Ta$_{2}$V$_{3}$Si (10$\bar{1}$2) surface (space group P6$_{3}$/mmc, no. 194) by PBEsol => surface energy γ 3.03 J/m2
MnGaAl$_{2}$ (space group I4/mmm, no. 139) by r2SCAN => net magnetization 0.00 Bohr magnetons per atom
2H-Si by r2SCAN => mean atomic volume 20.1 Å3/atom; vs measured: Si (Fd-3m): volume = 20.02 Å³/atom (298 K, diffraction)
NdTaO$_{4}$ (space group P2/c, no. 13) by r2SCAN => formation energy per atom -3.51 eV per atom
NdCu9Sn4 (space group I4/mcm, #140) by r2SCAN => formation energy per atom -0.16 eV per atom
Ba$_{3}$MgTa$_{2}$O$_{9}$ (space group P$\bar{3}$m1, no. 164) by r2SCAN => mean atomic volume 13.7 Å3/atom; vs measured: volume = 13.65 Å³/atom (diffraction)
BaZnBe$_{2}$O$_{4}$ (space group P$\bar{6}$2c, no. 190) by PBEsol => net magnetization 0.00 Bohr magnetons per atom
ThPtSn (space group F-43m) by HSE06 => valence-band N$_{v}$*K* at the HSE06 level 3.9, smallest principal hole effective mass (HSE06) 0.48 m_0, HSE06 hole effective mass along the heaviest direction 0.48 m_0, min[E$_{VB1}$(k) − E$_{VB2}$(k)] for the top two valence bands near the VBM (HSE06) 0.00 eV, assured N$_{v}$*K* for holes (HSE06) 1.9, assured m*$_{DOS}$,h (HSE06) 0.75 m_0
Pb$_{5}$Ti$_{5}$O$_{14}$ (010) surface (space group P1, no. 1) by PBEsol => surface energy γ 0.72 J/m2
KHg(NO$_{3}$)Cl$_{2}$ (space group P6$_{3}$/mmc, no. 194) by r²SCAN+rVV10 => energy separation to the next conduction band at the CBM 0.00 eV, minimum splitting between the top two valence bands near the VBM 0.00 eV, hole effective mass in the lightest direction 26.85 m_0, abs(E$_{v}$↑ − E$_{v}$↓) 0.00 eV, separation ΔE between the top valence band and the next lower band at the hole band edge 0.04 eV
Cu$_{2}$O (space group P4$_{2}$/mnm, no. 136) by r2SCAN => ρ 7.03 g cm⁻³, energy of cohesion 3.79 eV per atom, density of states at the Fermi level 0.054 per eV per atom; vs measured: Cu2O (Pn-3m): cohesive energy = 3.77 eV per atom (heats of formation); Cu2O (phase not stated): density = 6 g/cm³ (cubic crystals)
LiSiF$_{5}$ (space group C2/c, no. 15) by r²SCAN+rVV10 => theoretical minimum direct band gap 8.58 eV
Ti$_{4}$C$_{2}$O (space group C2/m, no. 12) by r2SCAN => elastic shear modulus 120 GPa, tensile modulus 299 GPa
Tb2Co2Ni15 (space group R-3m) by r2SCAN (remark: 4f levels left out) => theoretical electronic band gap 0.00 eV
In$_{2}$Ti$_{2}$O$_{7}$ (110) surface (space group C2/m, no. 12) by band alignment in G0W0 (on r²SCAN's bands) (remark: about 0.6 eV less on a face of like energy) => G0W0 ionization potential 8.84 eV, electron affinity from one-shot GW 3.56 eV, OER overpotential χ(O₂) supplied by the G₀W₀ valence band edge at pH 7 3.59 eV
Zr$_{4}$PbC$_{2}$ (023) surface (space group Cmcm, no. 63) by r²SCAN+rVV10 => electron work function 3.62 eV
NiSn(BO3)2 (space group R-3), (11-26) surface by r²SCAN+U => surface energy γ 1.29 J/m2
Sr$_{4}$BiAsO (space group I4mm, no. 107), gap: HSE06, wavelength: 589, thickness: 500 by HSE06 (with r²SCAN's spin-orbit coupling added) => bandgap calculated with spin–orbit coupling (SOC) 1.27 eV, theoretical difference between the minimum direct and fundamental band gaps including spin–orbit coupling 0.05 eV
SrSe$_{2}$O$_{5}$ (space group P$\bar{1}$, no. 2) by HSE06 => theoretical minimum direct band gap 4.78 eV, bandgap calculated with spin–orbit coupling (SOC) 4.74 eV
Sr$_{2}$SnO$_{4}$ (space group Pbam, no. 55) by the study of doping limits (r²SCAN, against HSE06's band edges) => p-type doping limit above the VBM 1.06 eV, n-type pinning energy below the CBM 0.15 eV
Co$_{2}$SiO$_{4}$ (210) surface (space group Fd$\bar{3}$m, no. 227) by r2SCAN => surface energy γ 1.34 J/m2
CrSi$_{23}$O$_{48}$ (space group P1, no. 1) by r2SCAN => ρ 1.44 g cm⁻³, decomposition energy ΔE$_{d}$ (compound minus competing phases) 43 meV/atom, energy of cohesion 6.38 eV per atom
Zr$_{2}$NbC$_{3}$ (space group Pnma, no. 62) by r2SCAN => B$_{0}$ 257 GPa
Ag$_{2}$GeTeS$_{2}$ (011) surface (space group Imm2, no. 44) by r²SCAN+rVV10 (remark: may be polar) => surface energy γ 0.57 J/m2
Cu$_{2}$TiS$_{4}$ (space group Imma, no. 74) by r2SCAN => ρ 4.05 g cm⁻³, decomposition energy ΔE$_{d}$ (compound minus competing phases) 46 meV/atom, energy of cohesion 4.23 eV per atom, density of states at the Fermi level 0.18 per eV per atom
RuNb15N20 (space group Cm) by r2SCAN => ρ 7.31 g cm⁻³, decomposition energy ΔE$_{d}$ (compound minus competing phases) 59 meV/atom, energy of cohesion 6.64 eV per atom, density of states at the Fermi level 0.17 per eV per atom
GdFeO3-type YVO$_{3}$ by HSE06 => formation energy per atom -3.28 eV per atom
Ag7NiSb8S8 (space group P1) by r²SCAN+rVV10 => B$_{0}$ 34 GPa
ZnIn$_{2}$SnP$_{4}$ (space group I$\bar{4}$2m, no. 121) by r²SCAN+rVV10 => B$_{0}$ 73 GPa
BaZn$_{2}$O$_{3}$ (space group Immm, no. 71) by PBEsol => B$_{0}$ 126 GPa
SrB$_{2}$S$_{4}$ (space group R$\bar{3}$, no. 148) by r²SCAN+rVV10 => elongation of the crystal's equilibrium form 1, flatness of the equilibrium crystal habit 1.99, Wulff area fraction of the main facet family 63 %, weighted surface energy γ̄ (Wulff shape) 0.382 J/m2, energy of formation of a 5 nm nanocrystal -1.011 eV per atom, sphericity of the Wulff shape 0.83
stannite CuZn$_{2}$GaSe$_{4}$ (space group I$\bar{4}$2m, no. 121) by r2SCAN => B$_{0}$ 67 GPa